DFT results

Task: estimate the r²SCAN result for the Zr₂Ag₃(100) surface [P4/nmm] (t_film = 7.0 Å).
Answer: DOS near E_F (about ±0.2 eV) 0.920 states/eV per atom

Task: estimate the TPSS result for a neutral La vacancy (5-fold site) in La2Sb [P4/nmm] (24-atom cell, La-rich) (remark: doubtful: it includes the strain energy of another functional's geometry).
Answer: ΔE_f 2.58 eV

Q: What does HISS give for Pt substituting for V in scheelite-type ScVO4 [I41/a] (1 in 4) (remark: doubtful)?
A: The calculated widest gap in the density of states around E_F is 1.945 eV.
Experiment gives undoped ScVO4 (I41/amd) an optical gap of 3.49 eV (77 K, lowest band of the luminescence excitation spectrum).

Q: What does rVV10 give for a 2D slab of PbCdSn₂S₄ [Pm] (N = 2 layers) (remark: doubtful: this method may have relaxed the cell to another structure than the given one)?
A: The E_vac − E_CBM is 3.42 eV.

Q: What does DFT-LDA give for P substituting for S (next to 1 Mo and 2 Ti) in TiMo2S3Se3 [Cm] (1 in 9) (remark: doubtful: it includes the strain energy of another functional's geometry)?
A: The ΔE_sub is 2.08 eV.

Task: estimate the TASK result for a Ni atom occupying a Zn lattice site in ilmenite-type zinc metatitanate [R3̄] (doped with 25% nickel).
Answer: calculated widest gap in the density of states around E_F 2.485 eV and calculated HOMO-LUMO energy gap ΔE_HL 2.485 eV
As measured, undoped ZnTiO3 (R-3) has a band gap of 3.1 eV.

Task: estimate the HSE result for the (010) face of dicalcium manganate (Ca₂MnO₄) [Pbam] (t_film = 4.6 Å).
Answer: E_vac − E_CBM 2.50 eV

Q: What does r²SCAN give for a Si atom occupying a Sb lattice site (8-fold site) in Nb₂AlSb₃ [P4̄m2] (on 1 of 24 sublattice sites)?
A: The lattice parameter a is 3.815 Å, the c-axis length is 8.361 Å, the average of the 8 shortest interatomic distances from the doping site is 2.692 Å and the change in average atomic volume is -1.034 %.

Q: What does HSE give for the (010) surface of Mg2Zn3S4Se [Cm] (7.8 Å film)?
A: The calculated electronic band gap is 3.75 eV.

Task: estimate the r²SCAN result for the MgPtPdAl(110) surface [F4̄3m] (t_film = 17.4 Å).
Answer: nearest-neighbor distance averaged over all atoms 2.632 Å, slab thickness d between the centres of the outermost atoms 15.80 Å and minimum nearest-neighbour distance 2.544 Å

Q: What does GGA-PBEsol give for MgCd₄Zn₃S₈ [Cm]?
A: The isotropic shear modulus μ (Hill approximation) is 21.70 GPa, the Young's modulus E in the Hill approximation is 58.62 GPa and the polycrystalline Poisson's ratio ν (Hill average) is 0.351.

Task: estimate the SG4 result for a Hg atom occupying a Ga lattice site (site 2 of 3) in Ca₂Ir₃ZnGa₄ [P4̄m2] (on 1 of 16 sublattice sites) (remark: doubtful: it includes the strain energy of another functional's geometry).
Answer: ΔE_sub 1.73 eV

Q: What does GGA-PBEsol give for CrBO4 [I-4]?
A: The lattice parameter a is 4.558 Å and the c-axis length is 7.276 Å.

Task: estimate the r2SCAN+SOC result for the ScPtAl(001) surface [Pnma] (t_film = 3.8 Å).
Answer: electron work function 3.16 eV

Task: estimate the GGA-PBEsol result for a neutral S antisite on the As site (site 1 of 2) in Sc₆As₃PS₂ [C2/m] (vs. pure elements, 36 atoms/cell).
Answer: ΔE_f -1.25 eV

Task: estimate the GGA-PBEsol result for the (110) surface of Ta3W4Cr [P4/mmm] (6.7 Å film).
Answer: electron work function 4.83 eV

Task: estimate the r2SCAN+rVV10 result for a 2D slab of Ti₂ZrMoSe₈ [C2/m] (N = 2 layers).
Answer: net spin moment 0.18 Bohr magnetons per atom

Task: estimate the DD-r2SCANH result for a neutral vacant P site (next to 3 Al and 1 In) in InAlPAs [P1] (32 atoms per supercell) (remark: doubtful).
Answer: calculated widest gap in the density of states around E_F 0.728 eV

Task: estimate the HSE result for the (0001) surface of Ca3Sn [P63/mmc] (5.6 Å film).
Answer: DOS near E_F (about ±0.2 eV) 1.072 states/eV per atom

Q: What does r²SCAN give for the (10-10) surface of BaCu2In [P63/mmc] (3.9 Å film)?
A: The nearest-neighbor distance averaged over all atoms is 2.649 Å, the slab thickness d between the centres of the outermost atoms is 2.334 Å and the minimum nearest-neighbour distance is 2.422 Å.

Q: What does HSE give for a neutral vacant Pt site (next to 1 Fe, 7 Ni and 4 Pt) in FePt₆Ni₅ [Cmmm] (36 atoms per supercell)?
A: The DOS near E_F (about ±0.4 eV) is 0.322 states/eV per atom, the spin polarisation in the vicinity of the Fermi level is -28.79 %, the total magnetic moment per cell is 33.84 μB and the largest atomic spin magnetic moment is 3.692 μB.

Q: What does GGA-PBEsol give for a film, in (001) orientation, of Sr₂Sn (≈10 Å thick, Sr → Eu substitution at the outermost Sr sites)?
A: The calculated electronic band gap is 0.16 eV.

Q: What does r²SCAN give for an In atom occupying a Cu lattice site in SrCu₃O₄ [Pm3̄n] (on 1 of 12 sublattice sites)?
A: The ΔE_sub is -1.35 eV.

Task: estimate the GGA-PBEsol result for Ag substituting for Ni (4-fold site) in Y2RuNi3Si4 [P-4m2] (1 in 12).
Answer: DOS near E_F (about ±0.4 eV) 0.403 states/eV per atom